Calculated properties

When Rb2MnBr6 [Fm-3m] is calculated with r²SCAN, the magnetic moment per atom is 0.00 Bohr magnetons per atom.

When tetragonal MoNiO6Sr2 is calculated with r2SCAN+rVV10, the ΔEf is -2.59 eV/atom. When it is measured, the formation enthalpy is -2418 kJ/mol (powder, 298.15 K, drop solution calorimetry).

When orthorhombic B4Ir5La2 [Fmmm] is calculated with r²SCAN, the bulk modulus is 218 GPa.

We ran r2SCAN+U+rVV10 on monoclinic Br4Mo2O [C2/m] and found that its maximum local magnetic moment is 1.34 μ_B, its magnetisation μ0M is 0.00 T and its energetic preference for ferromagnetism over the lowest-lying alternative ordering is -192 meV per magnetic atom.